Computed values

- hcp Ru in P63/mmc, +1.5% biaxial strain in the (0001) plane: DFT-PBEsol (remark: without LO-TO splitting) highest phonon wavenumber at q = 0 (without LO–TO splitting) 270 cm-1
- trigonal Ga2NP in P3m1, trigonal, -4.5% (0001) biaxial strain: PBE+D4 N(E) within ~0.2 eV of E_F 0.099 states/eV per atom, ΔE vs. the undeformed cell 49.38 meV atom⁻¹, avg. in-plane stress (+ = tension) -12.05 GPa
- monoclinic iron arsenide sulfide in P2_1/c, monoclinic, -1% (100) biaxial strain: DFT (LDA) electron effective mass m* 2.51 m_e
- orthorhombic Na4Fe4PAs3 in Pmm2, orthorhombic: DFT-PBEsol average volume per atom 16.7 Å^3/atom
- Ti2SSe3, nanosheet, lattice fixed to that of Sn2SSe3: DFT (LDA) electron affinity χ 5.55 eV
- monoclinic FeCo2NiB2 in Cm, monoclinic: LAK N(E) within ~0.2 eV of E_F 0.559 states/eV per atom, spin polarization ratio near the Fermi energy -60.10 %, largest atomic spin magnetic moment 2.670 μ_B
- hexagonal NiFe in P-6m2, hexagonal: DFT-PBE N(E) within ~0.2 eV of E_F 0.845 states/eV per atom, mean Fermi velocity ⟨v_F⟩ 3.372 10⁵ m/s, spin polarization ratio near the Fermi energy -58.77 %, largest atomic spin magnetic moment 2.567 μ_B [expt.: Fe0.5Ni0.5 (alloy, Fm-3m): ordered moment = 2.54 μB (single crystal, for Fe, 300 K, disordered, neutron scattering)]
- Be3C2Ge in P63/mmc: PET-OMat-S (machine-learned potential) (remark: without LO-TO splitting) highest phonon wavenumber at q = 0 (without LO–TO splitting) 806 cm-1
- trigonal VMoN2 in P-3m1, trigonal: revPBE (remark: without LO-TO splitting) highest phonon wavenumber at q = 0 (without LO–TO splitting) 605 cm-1
- delta-titanium(II) hydride in Fm-3m, cubic, under biaxial strain of -2.25% in the (110) plane, other dimensions fixed: DFT-PBEsol theoretical bandgap energy 0.00 eV [expt.: unstrained TiH2 (Fm-3m): band gap = 0 eV (metallic, no gap)]
- MnZnPI in Cm, +2.25% biaxial strain in the (010) plane: DFT-PBE cell parameter a 7.211 Å, lattice constant b 4.155 Å, lattice parameter c 7.674 Å, density 4.225 g cm⁻³, average nearest-neighbor distance ⟨d_NN⟩ 2.439 Å, d_min(P–first shell) 2.262 Å
- Ti3NbN4 in I4/mmm: DFT-PBEsol N(E) within ~0.2 eV of E_F 0.439 states/eV per atom